Simulation summary

According to DFT (PBE), cubic cesium tin bromide in Pm-3m (uniaxial strain ∥ [110]: -2%) has a theoretical minimum direct band gap of 0.618 eV. At the PET-OMat-S (machine-learned potential) level, Ta₅P₆ in P6₃/mcm (uniaxial strain ∥ [11-20]: +2%) shows an average volume per atom of 16.9 A^3/atom. According to DFT (PBEsol), TiSnSe₄ in Imma has a lattice constant a of 7.013 angstrom, a lattice parameter b of 7.681 angstrom, a c-axis length of 10.73 angstrom, a ρ_calc of 5.544 g cm⁻³, an average nearest-neighbour interatomic distance of 2.584 angstrom and a d_min(Sn–first shell) of 2.706 angstrom. According to PBE+U, VNb₂TaO₈ in P2/m has a N(E) within ~0.4 eV of E_F of 0.354 states/eV per atom, a spin polarisation in the vicinity of the Fermi level of 15.14 % and a largest single-site spin moment (m_max) of 1.987 μB. According to PBE+D3(BJ), Cd₂AsBr in P3m1 (remark: doubtful: it includes the strain energy of another functional's geometry) has an enthalpy of formation of -0.31 eV per atom. At the DFT (PBEsol) level, InGa2PBi2 in I-4m2 (+2% uniaxial strain along [100]) shows a N(E) within ~0.2 eV of E_F of 0.157 states/eV per atom, a strain energy per atom of 1.446 meV/atom and an applied uniaxial stress (σ > 0 for tension) of 0.878 GPa. According to DFT (PBEsol), SrTiN₂ in P4/nmm (at 20 GPa) has an average volume per atom of 12.6 A^3/atom. As measured, SrZrO3 (Pnma) has a volume of 13.79 Å³/atom (diffraction). At the RPBE level, cubic strontium zirconate shows an average volume per atom of 14.8 A^3/atom. At the DFT (r2SCAN) level, TaVC in P3m1 shows an enthalpy of formation of -0.61 eV per atom. According to DFT (PBEsol), CoAl₄ in I4/mmm has a N(E) within ~0.2 eV of E_F of 0.434 states/eV per atom, an orientationally averaged unscreened plasma frequency of 6.383 eV, an in-plane Drude plasma frequency of 6.654 eV, a Drude ħω_p (c-axis component) of 5.806 eV, an orientation-averaged ρλ product of 9.755 10⁻¹⁶ Ω m² and a basal-plane ρλ of 9.304 10⁻¹⁶ Ω m². According to PET-OMAD-S (machine-learned potential), Pd4Se3S5 in R3 (+1.6% biaxial strain in the (0001) plane) has an average volume per atom of 18.0 A^3/atom. According to DFT (PBE), Mn2As in P-62m has an enthalpy of formation of -0.16 eV per atom. According to DFT (PBE), In₃Al₂BN₆ in P31m (uniaxial strain ∥ [0001]: -0.5%) (remark: without LO-TO splitting) has a highest phonon wavenumber at q = 0 (without LO–TO splitting) of 905 cm-1. At the WC level, NiAs-type titanium arsenide shows a N(E) within ~0.2 eV of E_F of 0.828 states/eV per atom and a Fermi velocity averaged over the Fermi surface of 2.699 10⁵ m/s. According to DFT (LDA), Mo2Se3Te in Imm2 (+1.5% biaxial strain in the (010) plane) has a m_e* of 0.69 m_e. According to PBE+D3(BJ), ordered WS₀.₇₅Se₁.₂₅ in P3m1 (under biaxial strain of +1% in the (0001) plane) has a m_e* of 0.56 m_e. According to DFT (r2SCAN), V2ReO6 in P42/mnm has a magnetization M of 0.56 μ_B/atom. At the PBE+U level, NiAs₂O₄ in P4₂/mbc shows an average volume per atom of 14.4 A^3/atom. According to PBE+U, MgMn2F8 in I422 has a largest single-site spin moment (m_max) of 3.850 μB. At the GW (G₀W₀@PBE) level, lithium metathioborate in P3m1 (uniaxial strain ∥ [0001]: -1%) shows a theoretical minimum direct band gap of 2.506 eV. At the PET-OMat-S (machine-learned potential) level, ordered Sn₀.₁₂₅Si₀.₈₇₅ in Pm (under biaxial strain of +0.5% in the (001) plane) shows a strain energy per atom of 0.587 meV/atom and a mean biaxial stress (tension positive) of 0.849 GPa. At the DFT (PBE) level, MgTi11Si8 in P4/m (+0.8% biaxial strain in the (001) plane) shows a lattice constant a of 6.762 angstrom, a c-axis length of 6.806 angstrom, a ρ_calc of 4.137 g cm⁻³, an average nearest-neighbour interatomic distance of 2.522 angstrom, a d_min(Si–first shell) of 2.386 angstrom and a distance from silicon to the furthest atom in its first coordination sphere of 2.713 angstrom. At the DFT (PBEsol) level, BaAlGaO₃Cl₂ in P-62c shows a ρ_calc of 4.455 g cm⁻³, an average nearest-neighbour interatomic distance of 2.126 angstrom, a lattice constant a of 5.481 angstrom, a c-axis length of 10.11 angstrom and an average nearest-neighbor distance at the 2-coordinate Cl site of 2.529 angstrom. At the HSEsol level, AuInCr₄Te₈ in F-43m shows a largest single-site spin moment (m_max) of 3.199 μB. According to MACE-MPA-0 (machine-learned potential), ZrCo₆Si₆ in P6/mmm has an incompressibility of 202 GPa. At the MACE-MPA-0 (machine-learned potential) level, Ag₉In₂Bi in P2/m (remark: doubtful) shows an incompressibility of 67 GPa. According to DFT (PBE), PtCuAl2 in P-3m1 (remark: doubtful: it includes the strain energy of another functional's geometry) has an enthalpy of formation of -0.47 eV per atom. According to MACE-MPA-0 (machine-learned potential), PZT 50/50 in P4/mmm has a lowest Γ-point phonon frequency excluding acoustic modes (imaginary reported as negative) of -214.6 cm-1. According to DFT (PBEsol), CuInSSe in Pmm2 (remark: without LO-TO splitting) has a highest phonon wavenumber at q = 0 (without LO–TO splitting) of 282 cm-1. At the DFT (PBE) level, WSi3C4 in P3m1 (+1.5% biaxial strain in the (0001) plane) shows an average volume per atom of 11.4 A^3/atom. According to MACE-MPA-0 (machine-learned potential), NaScMn₄As₄ in C2/m has a G_VRH of 26.86 GPa, a Young's modulus E in the Hill approximation of 71.17 GPa, a polycrystalline Poisson's ratio ν (Hill average) of 0.325, a longitudinal wave velocity of the polycrystalline aggregate of 4.184 km s⁻¹, a transverse wave speed c_T in a polycrystalline solid of 2.132 km s⁻¹ and a Debye temperature from elastic constants of 279.4 K. At the PBE+U level, Cd₂MnB₂O₆ in P-1 shows a largest single-site spin moment (m_max) of 4.640 μB.